Nb3MoRu5Co3 (#25)
functional: MACE-MPA-0 (machine-learned potential)
volume: 14.3 Å³/atom

RbH2PO3Te (Cm), on the lattice of KH2PO3Te
functional: DFT-PBEsol
remark: without LO-TO splitting
highest zone-center phonon frequency: 2319 cm-1

rutile TiO2 (P42/mnm)
functional: SevenNet-0+D3(BJ) (machine-learned potential)
volume: 10.5 Å³/atom
measured: volume = 10.39 Å³/atom (300 K, diffraction)

CaTi3O6 (#123), using the BaTi3O6 cell parameters
functional: DFT-PBEsol
mean distance to the nearest neighbour: 2.088 Å
mean distance from the Ca site to its 12 nearest neighbours: 2.785 Å

iron sesquioxide (#167), under biaxial strain of -1% in the (0001) plane
functional: DFT-r2SCAN
net magnetic moment: 0.40 μB/atom
measured: unstrained Fe2O3 (α (hematite), R-3c): saturation moment per atom = 0.002 μB (in a saturating field, along perpendicular to [111], weak ferromagnetic moment of canted antiferromagnet)

Ge2Bi4Se3Te5 (#160)
functional: optB88-vdW
theoretical band gap: 0.00 eV

germanium(II) sulfide, two-dimensional crystal, in-plane uniaxial ε = +1.6%, ⊥ shortest lattice translation
functional: DFT-PBEsol
electron affinity: 3.39 eV

Zn2InAl3O8 (#166)
functional: MACE-MPA-0 (machine-learned potential)
shear modulus (Hill average): 83.08 GPa
Young's modulus (Hill average): 214.6 GPa
elastic constant C11: 291.1 GPa
elastic constant C12: 113.7 GPa
elastic constant C13: 97.65 GPa
elastic constant C33: 345.1 GPa

NiMgN2Cl2 (#38)
functional: rev-vdW-DF2
volume: 15.7 Å³/atom

stannic sulfide (#122)
functional: PBEsol+D3
volume: 25.5 Å³/atom

SrMgAgN (#216)
functional: PET-OMat-S (machine-learned potential)
volume: 19.8 Å³/atom

Y2InGaO6 (#187), under biaxial strain of -2% in the (0001) plane
functional: MACE-MPA-0 (machine-learned potential)
volume: 13.5 Å³/atom

metallic rhodium
functional: DFT-PBE
elastic constant C44: 187.9 GPa
Poisson's ratio (Hill average): 0.249
longitudinal speed of sound in a polycrystal: 6.222 km/s
transverse speed of sound in a polycrystal: 3.594 km/s
elastic Debye temperature: 491.0 K
measured: C44 = 184.1 GPa (single crystal, 300 K), Poisson's ratio = 0.26 (polycrystal, 295 K), longitudinal speed of sound = 6190 m/s, transverse speed of sound = 3.64 km/s (polycrystal), Debye temperature = 478 K (from elastic constants)

AlGaN2 (#156)
functional: DFT-r2SCAN
hole mass (harmonic mean over directions): 0.690 m_e

In2GaAlO6 (#8), under biaxial strain of -0.5% in the (100) plane
functional: MACE-MPA-0+D3(BJ) (machine-learned potential)
energy relative to the unstrained cell: 0.356 meV/atom
mean in-plane stress, positive in tension: -0.972 GPa

Fe2IrPd2Ni3 (#25)
functional: PET-OMat-S (machine-learned potential)
formation energy: -0.01 eV/atom